compound	symmetry	system	theory	remark	result	measured
SmAgGa3	I-4m2, tetragonal	-	PBE	-	net magnetic moment μ 1.16 μB/atom	-
FeCoB2	Amm2, orthorhombic	-	PET-OMat-S (machine-learned potential)	-	Hill-averaged shear modulus GH 144.6 GPa; modulus of elasticity (Hill average) 370.3 GPa	-
YScO3	P3m1, trigonal	keeping the InScO3 lattice	GW (G₀W₀@PBE)	-	computed Eg^dir 6.191 eV	-
Si2GeO6	C222, orthorhombic	(001) in-plane biaxial strain of +2.25%	rigid-ion Morse (force field)	-	average volume per atom 15.1 A^3/atom	-
AgHV2O6	R3, rhombohedral	-	PBEsol	-	theoretical density 4.880 g/cm3; average nearest-neighbor distance ⟨dNN⟩ 1.693 Å; lattice parameter along the a axis 4.775 Å; unit cell dimension c 15.86 Å; average of the 3 shortest interatomic distances from the Ag site 2.281 Å	-
Bi2TaNb3Ge4Sb2	I4mm	-	r2SCAN+rVV10	doubtful: it includes the strain energy of another functional's geometry	formation energy per atom -0.23 eV atom⁻¹	-
InGa2AsSb2	P3m1, trigonal	-	LAK	-	density of electronic states g(E) within roughly 0.2 eV on either side of the Fermi level 0.044 states/eV per atom	-
MnFeCo3Ni3	P-4m2, tetragonal	(001) in-plane biaxial strain of +1%	SevenNet-0 (machine-learned potential)	-	ΔE vs. the undeformed cell 0.949 meV atom⁻¹; average in-plane normal stress (+ tensile, − compressive) 1.349 GPa	-
ScInAlN3	P3m1, trigonal	(0001) in-plane biaxial strain of +1%	PBEsol	-	strain component in the direction normal to (0001) -0.455 %	-
MnTe	Cmc21, orthorhombic	uniaxial strain ε = +1.5% along [010]	r2SCAN	-	conduction-band effective mass 0.75 m_e	-
InS	P-6m2	+3% biaxial strain in the (0001) plane	PET-MAD-S 1.6+D3(BJ) (machine-learned potential)	-	average volume per atom 27.1 A^3/atom	unstrained InS (Pnnm): volume = 23.29 Å³/atom (diffraction)
Al3PAsSb	Cm	-	PET-OMat-S (machine-learned potential)	-	minimum optical phonon frequency ω_min at the Γ point (imaginary modes negative) 77.32 cm^-1	-